Calculated properties

According to r²SCAN, FeIr₈ (No. 139) has a volumetric mass density of 20.98 g/cc, a signed distance to the hull of all other phases (positive above) of 38 meV atom⁻¹, an atomisation energy per atom of 6.88 eV atom⁻¹ and a Fermi-level density of states of 0.87 per eV per atom.
In the lab, Ru2MnSn (Fm-3m) shows an ordered moment of 3.4 μB (for Mn, 15 K, neutron powder diffraction). At the r²SCAN level, L21 Ru₂MnSn shows a highest magnetic moment on any atom of 3.63 μB, a saturation magnetisation μ_0M_s of 0.00 T, an absolute DOS spin polarization at EF of 0.00 % and an energy of the lowest non-ferromagnetic order relative to the ferromagnetic state of -108 meV per magnetic atom.
According to r2SCAN+rVV10, Ga₄SnSb₂Te (No. 82) (elements: metals) has a lowest antisite pair formation energy of 0.06 eV.
According to r2SCAN+rVV10, ErBi (Fm-3m) (remark: 4f moments left out) has a net spin moment of 0.00 μ_B/atom.